Computed values

Experiment gives MgO (rock salt, Fm-3m) a band gap of 7.83 eV. Calculations on MgO (magnesia) (space group Ibam, #72) with DFT-LDA yield a theoretical largest energy gap near the Fermi level of 3.155 eV and a theoretical HOMO-LUMO energy gap ΔE$_{HL}$ of 3.155 eV. Calculations on a gallium atom occupying a boron lattice site ($\mathrm{Ga_{B}}$) in Nb$_2$RuB$_2$ (space group P4/mnc, #128) (site fraction 1/16) with r2SCAN meta-GGA yield a near-Fermi-level density of states (DOS, window half-width ≈ 0.4 eV) of 0.526 states/eV per atom. Calculations on ordered HfTe$_{0.25}$Se$_{0.75}$ (space group C2, #5) with r2SCAN meta-GGA yield a mass density of 11.01 g/cm³, an average nearest-neighbor distance of 2.725 Å, a cell parameter a of 5.103 Å, a b of 12.50 Å, a lattice parameter c of 5.101 Å and a lattice parameter β (conventional cell) of 90.26 °. Calculations on the (100) face of MgLa$_2$Y (space group C2/m, #12) (5.2-Å-thick slab) with DFT (PBEsol) yield a surface energy per unit area of 0.89 J/m2. With HSE06 hybrid DFT, we obtain for ordered In$_{0.6}$Ga$_{0.4}$As$_{0.8}$Sb$_{0.2}$ (space group R3m, #160) a theoretical HOMO-LUMO energy gap ΔE$_{HL}$ of 0.000 eV. With SevenNet-l3i5 (machine-learned potential), we obtain for Nb2MoCo (space group P4/mmm) a cell volume per atom of 16.1 A^3/atom. With SOGGA, we obtain for ZnIrF$_6$ (space group R$\bar{3}$, #148) a maximum atom-resolved spin moment of 0.680 Bohr magnetons. Calculations on NbCuSn (space group Pnma, #62) with r2SCAN+D3(BJ)-ATM yield a heat of formation of -0.07 eV atom⁻¹. Calculations on the (100) face of ScNi$_2$Al$_2$ (space group P4/nmm, #129) (7.6-Å-thick slab) with DFT-LDA (remark: doubtful: it includes the strain energy of another functional's geometry) yield a surface energy per unit area of 1.76 J/m2. Calculations on ordered Ru$_3$Al$_2$Si$_{0.5}$Ge$_{0.5}$ (space group C2/m, #12) with TM (remark: doubtful: it includes the strain energy of another functional's geometry) yield a ΔH$_{mix}$ relative to Ru$_3$Al$_2$Si (Cmmm) and Ru$_3$Al$_2$Ge (Cmmm) of 2.670 meV atom⁻¹. With rVV10, we obtain for an atomically thin sheet of MgSc$_2$Br$_6$ (space group C2/m, #12) (1 ML) a cleaving energy of 0.27 J/m2. With r2SCAN meta-GGA, we obtain for a neutral phosphorus monovacancy ($\mathrm{V_{P}}$) (6-fold site) in CaRu$_6$P$_4$ (space group P$\bar{6}$m2, #187) (33-atom supercell, referenced to the pure elements) a formation enthalpy of 4.72 eV. Calculations on a neutral calcium monovacancy ($\mathrm{V_{Ca}}$) (12-fold site) in Ca$_5$Ag (space group C2/m, #12) (supercell size: 36 atoms) with DFT (PBEsol) yield a near-Fermi-level density of states (DOS, window half-width ≈ 0.4 eV) of 1.099 states/eV per atom. With DFT (PBEsol), we obtain for RbCaCl$_3$ (rubidium calcium chloride) (space group P4/mbm, #127) a heat of formation of -2.32 eV atom⁻¹. With vdW-DF3-opt2, we obtain for a lanthanum atom occupying an yttrium lattice site ($\mathrm{La_{Y}}$) (next to 3 P and 3 Te) in Y$_8$P$_3$Te$_4$Se (space group R$\bar{3}$m, #166) (site fraction 1/16) a near-Fermi-level density of states (DOS, window half-width ≈ 0.4 eV) of 0.390 states/eV per atom. With HSE06 hybrid DFT, we obtain for Zr4AsSe2S3 (space group C2/m) a theoretical band-gap energy of 0.00 eV. Calculations on a neutral barium monovacancy ($\mathrm{V_{Ba}}$) (site 1 of 2) in Ba$_3$NbFe$_2$O$_9$ (space group P$\bar{3}$m1, #164) (30-atom supercell, referenced to the pure elements) with r2SCAN+rVV10 yield a formation enthalpy of 8.80 eV. With HSE06 hybrid DFT, we obtain for the (110) face of Sc$_2$PdAu (space group P4/mmm, #123) (9.4-Å-thick slab) (remark: doubtful) a near-Fermi-level density of states (DOS, window half-width ≈ 0.2 eV) of 0.600 states/eV per atom. With DFT (PBEsol), we obtain for Fe$_4$Pt$_3$Ni$_2$ (space group C2/m, #12) a cell volume per atom of 12.5 A^3/atom. Calculations on the (100) face of V$_9$Ir (space group C2/m, #12) (18.0-Å-thick slab) with r2SCAN meta-GGA (remark: doubtful: it includes the strain energy of another functional's geometry) yield a surface energy per unit area of 3.42 J/m2. Calculations on a neutral H interstitial in In5Sn2 (space group C2/m) (28-atom cell) with r2SCAN meta-GGA yield a near-Fermi-level density of states (DOS, window half-width ≈ 0.4 eV) of 0.445 states/eV per atom. Calculations on AgZnPO4 (space group I-4) with DFT-LDA (remark: doubtful) yield a harmonic mean of the directional hole effective masses of 4.122 mₑ. With DFT-LDA, we obtain for Mg$_4$Ce$_2$PtCu (space group Amm2, #38) a near-Fermi-level density of states (DOS, window half-width ≈ 0.4 eV) of 2.724 states/eV per atom, a spin polarization around the Fermi energy of 43.81 % and a maximum atom-resolved spin moment of 0.654 Bohr magnetons. With optPBE-vdW, we obtain for the (100) face of Ti$_2$VSi$_2$Ge (space group Cmmm, #65) (10.6-Å-thick slab) a theoretical band-gap energy of 0.00 eV. Calculations on Ba$_4$BiP (space group P4/mmm, #123) with r2SCAN meta-GGA yield a near-Fermi-level density of states (DOS, window half-width ≈ 0.4 eV) of 0.608 states/eV per atom. Calculations on a lead atom occupying an antimony lattice site ($\mathrm{Pb_{Sb}}$) in Au$_3$Sb$_2$ (space group R$\bar{3}$m, #166) (site fraction 1/14) with optB88-vdW (remark: doubtful: it includes the strain energy of another functional's geometry) yield a substitution energy E$_{sub}$ of -0.12 eV. With HSE06 hybrid DFT, we obtain for a cadmium atom occupying a palladium lattice site ($\mathrm{Cd_{Pd}}$) (site 2 of 2) in D022 TaPd$_3$ (space group I4/mmm, #139) (site fraction 1/27) a substitution energy E$_{sub}$ of 1.37 eV. Calculations on the (110) face of Sr$_2$In$_3$Bi$_2$ (space group C2/m, #12) (9.5-Å-thick slab) with optB88-vdW (remark: doubtful: it includes the strain energy of another functional's geometry) yield a surface energy per unit area of 0.48 J/m2. With r2SCAN+SOC, we obtain for the (001) surface of Au4Si (space group C2221) (3.9 Å film) (remark: doubtful: it includes the strain energy of another functional's geometry) a surface energy per unit area of 1.24 J/m2. Calculations on Y$_4$Au$_3$Al (space group Pmm2, #25) with r2SCAN+SOC yield a near-Fermi-level density of states (DOS, window half-width ≈ 0.4 eV) of 0.728 states/eV per atom. Calculations on the (010) face of FePt$_3$Ni$_4$ (space group Immm, #71) (5.6-Å-thick slab) with DFT-LDA yield a magnetization M of 0.85 μB/atom. With PET-OMat-S (machine-learned potential), we obtain for a tin atom occupying an aluminum lattice site ($\mathrm{Sn_{Al}}$) in ordered AgGa$_{0.5}$Al$_{0.5}$Se$_2$ (space group I$\bar{4}$, #82) (site fraction 1/4) a substitution energy E$_{sub}$ of 1.79 eV.